V2CN (#123)
functional: PBEsol
mean atomic volume: 8.6 Å3/atom

SrCu2Ga (#166)
functional: PBE+D3(BJ)
formation energy per atom: -0.19 eV per atom

LaFe9Ge4 (#140)
functional: PBE
largest single-site spin moment (m_max): 2.130 μ_B

B2 CoFe (#221)
functional: MACE-MPA-0 (machine-learned potential)
structural energy difference relative to the Pmm2 form: -55.78 meV atom⁻¹

ordered BaHfSe1.5Te1.5 (#187), 4 GPa
functional: PBE
average DOS within approximately ±0.2 eV of the Fermi level: 0.301 states/eV per atom

ordered Hg0.4Mg0.6S0.8Se0.2 (#160), +1% biaxial strain parallel to (0001)
functional: PBEsol
theoretical energy band gap: 0.23 eV

Sr2MnCoO6 (#123)
functional: PBE
formation energy per atom: -1.97 eV per atom

ordered Cd0.8Zn0.2Se (#119)
functional: Stillinger-Weber (force field)
mean atomic volume: 26.6 Å3/atom

Al2Cu (#164), +1% strain applied along the [1-100] axis
functional: PBE
theoretical energy band gap: 0.00 eV
lab value: unstrained Al2Cu (Al2Cu type, I4/mcm): band gap 0 eV (a metal, no gap)

CuAu-I Al0.5Ga0.5As, -3% biaxial strain parallel to (110)
functional: GFN1-xTB (tight binding)
mean atomic volume: 22.1 Å3/atom

Sn2HfSiO8 (#35)
functional: PBEsol
harmonic average of the effective mass of holes over crystal directions: 1.652 m_0

ordered CdSn0.5Ge0.5O3 (#146)
functional: LDA
calculated density: 7.170 g/cm3
mean NN distance: 1.980 Å
length of lattice vector a: 5.283 Å
length of lattice vector c: 14.72 Å
average distance from the Cd site to its first coordination shell: 2.263 Å

ordered EuGa0.5Al1.5 (#166)
functional: PBEsol
mean atomic volume: 20.6 Å3/atom

ordered Si1.5Sn0.25Ge0.25C (#1), +1% biaxial strain parallel to (001)
functional: r2SCAN
largest Sn–ligand distance in the first coordination shell: 2.528 Å
strain component in the direction normal to (001): -0.625 %

AgAuO (#67)
functional: PET-OMAD-S (machine-learned potential)
mean atomic volume: 17.1 Å3/atom

MnFe2Ni9 (P4/mmm)
functional: PBE
total magnetic moment per atom: 1.20 Bohr magnetons per atom

h-BN (#194), +0.8% strain applied along the [1-100] axis
functional: rev-vdW-DF2
length of lattice vector a: 2.524 Å
length of lattice vector c: 6.550 Å
calculated density: 2.292 g/cm3
mean NN distance: 1.452 Å
shortest center-to-vertex distance in the N coordination polyhedron: 1.452 Å
largest N–ligand distance in the first coordination shell: 1.458 Å
lab value: unstrained BN (hexagonal, P63/mmc): a = 2.5, c = 6.66 Å (298 K); unstrained BN (layered, graphite-like, P63/mmc): density 2.25 g/cm³

Ru2PdNiSi4 (#6)
functional: PBE
mean distance d_avg of the 10 nearest atoms from the Ru site: 2.632 Å

scheelite SrWO4 (#88), +1.2% strain applied along the [001] axis
functional: PBEsol
remark: without LO-TO splitting
highest optical phonon frequency at Γ: 912 1/cm
lab value: unstrained SrWO4 (I41/a): highest zone-centre phonon 921 cm⁻¹ (room-temperature Raman scattering)

Zr2As3NS12 (#6)
functional: PET-MAD-S 1.6 (machine-learned potential)
Hill shear modulus: 10.54 GPa
VRH Young's modulus: 27.16 GPa
Poisson's ratio (Voigt–Reuss–Hill average): 0.288
isotropic aggregate V_P: 3.464 km s⁻¹
transverse elastic wave velocity in the polycrystal: 1.889 km s⁻¹
Θ_D (elastic): 214.0 K

Al4Cl7 (#166), 4 GPa
functional: PBEsol
electron effective mass m*: 0.84 m_0

3R-MoS2, -1% biaxial strain parallel to (0001)
functional: GW (G0W0 from PBEsol)
theoretical smallest direct gap: 2.437 eV

ZrPdTe4 (P-3m1)
functional: rev-vdW-DF2
calculated density: 7.119 g/cm3
mean NN distance: 2.805 Å
length of lattice vector a: 3.996 Å
length of lattice vector c: 11.94 Å
mean distance d_avg of the 6 nearest atoms from the Zr site: 2.918 Å

Ti2CN (P4/mmm), at 8 GPa
functional: PBE
remark: without LO-TO splitting
highest optical phonon frequency at Γ: 618 1/cm

VWC2 (#166), constrained to the TaWC2 lattice
functional: PBEsol
average DOS within approximately ±0.2 eV of the Fermi level: 0.611 states/eV per atom
average Fermi velocity: 4.979 10⁵ m/s

Mg2AsI (#160), 2 GPa
functional: GW (G0W0 from PBE)
theoretical energy band gap: 1.75 eV

GaBN2 (#156)
functional: MS2
formation energy per atom: -0.38 eV per atom

HfSn3Se8 (#164), -1.2% biaxial strain parallel to (0001)
functional: PBE+D3(BJ)
strain component in the direction normal to (0001): 1.184 %

galena (PbS) (Fm-3m), +0.8% uniaxial strain along [001]
functional: r2SCAN
harmonic average of the effective mass of holes over crystal directions: 0.146 m_0
strain energy: 0.617 meV atom⁻¹
σ (uniaxial, tension positive): 1.033 GPa
lab value: unstrained PbS (Fm-3m): hole mass 0.1 m_e (approximate)

TlAlF4 (#123)
functional: PBEsol
mean atomic volume: 14.0 Å3/atom
lab value: volume 14.23 Å³/atom (diffraction)

Hf2Ge (#140), +1% biaxial strain parallel to (001)
functional: PBE
strain component in the direction normal to (001): -0.611 %

Co4Fe4CO (Pmmm)
functional: PBEsol
formation energy per atom: -0.04 eV per atom